PET-OMAD-S (machine-learned potential) gives LaRh2As2 in P4/nmm (-1.5% biaxial strain in the (001) plane) an energy relative to the unstrained cell of 4.510 meV/atom and a mean in-plane stress, positive in tension of -2.486 GPa. PET-OMAD-S (machine-learned potential) gives monoclinic Ru3Sb4 in #12 an energy of formation of -0.1 eV/atom. PET-OMat-S (machine-learned potential) predicts that rhombohedral AlGaCu in #166 has a bulk modulus of 84 GPa. DFT-PBEsol gives cubic Al4CaMgO8 in #216 a static permittivity of 9. HSE06@PBE gives orthorhombic SnSiO4 in #65 (+2% biaxial strain in the (001) plane) a computed band gap of 3.7 eV. PET-OMat-S (machine-learned potential) predicts that rhombohedral Co7Nb3W3 in #160 has a lowest optical phonon at the zone centre (negative if imaginary) of 72.95 cm⁻¹. revTPSS gives Pt a density of states within about 0.2 eV of the Fermi level of 1.751 states/eV per atom, a mean Fermi velocity of 4.366 10⁵ m/s, a shear modulus (Hill average) of 65.80 GPa, a Young's modulus (Hill average) of 183.6 GPa, an elastic constant C11 of 358.1 GPa and an elastic constant C12 of 257.8 GPa. When Pt (Fm-3m) is measured, the shear modulus is 61 GPa (fcc, commercial purity), the Young's modulus is 170 GPa (polycrystal, wire), the C11 is 347 GPa (fcc) and the C12 is 251 GPa (cubic, single crystal, 298 K). DFT-PBEsol predicts that PbCaZrSnO6 in F-43m (remark: doubtful) has a hole mass (harmonic mean over directions) of 1.450 m_e. DFT-r2SCAN predicts that Zn6Te5Se in P31m has a volume of 28 Å³/atom. DFT-r2SCAN predicts that tetragonal Al3Co in #123 (+2.4% biaxial strain in the (001) plane, other dimensions held) has a mean distance to the nearest neighbour of 2.556 Å, a shortest distance from Al to its first shell of neighbours of 2.477 Å and a longest distance from Al to its first shell of neighbours of 2.989 Å. HSE06@PBE predicts that MgCd2O3 in P-3m1 has a computed band gap of 1.8 eV. DFT-PBEsol predicts that Cs4P3Cl3 in Cm has a volume of 39 Å³/atom. PET-OMAD-S (machine-learned potential) gives rhombohedral Al3Ga2Sb4As in #160 an elastic constant C44 of 24.91 GPa. DFT-PBE predicts that monoclinic MoNbTe3 in #11 has an energy of formation of -0.3 eV/atom. TPSS predicts that hexagonal NbSeTe in #186 (on the lattice of MoSeTe) has a density of states within about 0.2 eV of the Fermi level of 1.202 states/eV per atom. PET-OMat-S (machine-learned potential) gives hexagonal NiFe5 in #187 an energy of formation of 0.1 eV/atom. Stillinger-Weber (force field) predicts that hexagonal ZnS in #186 (-0.8% biaxial strain in the (0001) plane) has a volume of 20 Å³/atom. Experimentally, unstrained ZnS (16-layer polytype, P63mc) has a volume of 19.78 Å³/atom (diffraction). DFT-PBEsol gives monoclinic SrC2N2Te2 in #15 a volume of 23 Å³/atom. HSE06@PBE predicts that rhombohedral GeSi3 in #160 has a computed band gap of 1.1 eV. DFT-PBE gives MgHgF4 in Cmmm a volume of 14 Å³/atom. MACE-MPA-0 (machine-learned potential) gives hexagonal La2O3 in #164 (+1% uniaxial strain along [11-20]) (remark: without LO-TO splitting) a top optical phonon of 408 cm-1. Measurements on unstrained La2O3 (P-3m1) find a highest zone-centre phonon of 408 cm⁻¹ (single crystal, Raman spectroscopy). DFT-PBE gives trilayer nickelate Ni3La4O8 (+2% biaxial strain in the (001) plane, other dimensions held) (remark: doubtful) a density of states within about 0.4 eV of the Fermi level of 0.292 states/eV per atom. PBE+D3(BJ) predicts that trigonal In8Te2Se3S3 in #156 (+1.6% uniaxial strain along [1-100], other dimensions held) has an energy relative to the unstrained cell of 1.395 meV/atom and a uniaxial stress, positive in tension of 0.960 GPa. PBE0 predicts that trigonal Al4TeSeS2 in #156 (on the lattice of Ga4TeSeS2) has a computed band gap of 1.9 eV.